First-principles data

[PET-OMat-S (machine-learned potential)] Sr2AgAuO4 (space group C2/m), +0.5% (100) biaxial strain: atomic volume = 16 Å³ per atom
[MACE-MPA-0 (machine-learned potential)] Li2H4O2BrI (space group Pmm2): atomic volume = 15 Å³ per atom
[PBEsol] W2Mo2Si7Ge (space group I4mm), external pressure of 4.5 GPa: atomic volume = 13 Å³ per atom
[HSE06+D3(BJ)] Ta2CSe2 (space group R-3m): atomic volume = 16 Å³ per atom
[r²SCAN] CsRbAu2 (space group P4/mmm): atomic volume = 37 Å³ per atom
[PET-OMat-S (machine-learned potential)] hexagonal iron germanide (space group P6/mmm): atomic volume = 14 Å³ per atom; vs observed: FeGe (P213): volume = 12.89 Å³/atom (diffraction)
[WC] Zr2N2O (space group I4/mmm): atomic volume = 18 Å³ per atom
[SCAN] NaLiSe (space group P4/nmm): atomic volume = 20 Å³ per atom
[r²SCAN] ReFe2Ni (space group P4/mmm), external pressure of 2.5 GPa: atomic volume = 12 Å³ per atom
[PBEsol] RbLi2YCl6 (space group R-3), at 2 GPa: atomic volume = 26 Å³ per atom
[r²SCAN] CsOsF6 (space group R-3), +3% uniaxial strain along [1-100] (remark: doubtful: two programs disagree under PBEsol): atomic volume = 18 Å³ per atom
[PBEsol] Zr2PtPd (space group Cmmm): atomic volume = 18 Å³ per atom
[PET-OMAD-S (machine-learned potential)] scheelite zirconium germanate, external pressure of 10 GPa: atomic volume = 10 Å³ per atom; vs observed: ZrGeO4 (I41/a) at ambient pressure: volume = 10.41 Å³/atom (diffraction)
[rVV10] Sb4Se4TeS (space group P2/m), -1.5% (001) biaxial strain: atomic volume = 28 Å³ per atom
[HSE06] In5GaAs2Sb4 (space group Cm): atomic volume = 32 Å³ per atom
[vdW-DF2] NiAu2Zn (space group Pmmm): atomic volume = 17 Å³ per atom
[MACE-MPA-0 (machine-learned potential)] Ge3Te (space group P4/mmm): atomic volume = 23 Å³ per atom
[r²SCAN] GeHf2SiSb2 (space group P-4m2): atomic volume = 20 Å³ per atom
[PBEsol] Ga2AlPSb2 (space group P3m1), under uniaxial strain of -0.75% in the [1-100] direction: atomic volume = 26 Å³ per atom
[r²SCAN] InGa4BAs6 (space group P3m1): atomic volume = 22 Å³ per atom
[r²SCAN] Cd2Cu2SiGe (space group P-6m2) (remark: doubtful: it relaxed to a cell whose proportions differ from the given one's by over 8%): atomic volume = 18 Å³ per atom
[r²SCAN] ScTi (space group P-6m2), superlattice with 3/3 periodicity (remark: doubtful): atomic volume = 21 Å³ per atom
[r²SCAN] TaNbAg3 (space group Cmcm): atomic volume = 17 Å³ per atom
[PBEsol+D3(BJ)] CdSnZn2Te4 (space group I-4), under uniaxial strain of +1.5% in the [001] direction: atomic volume = 33 Å³ per atom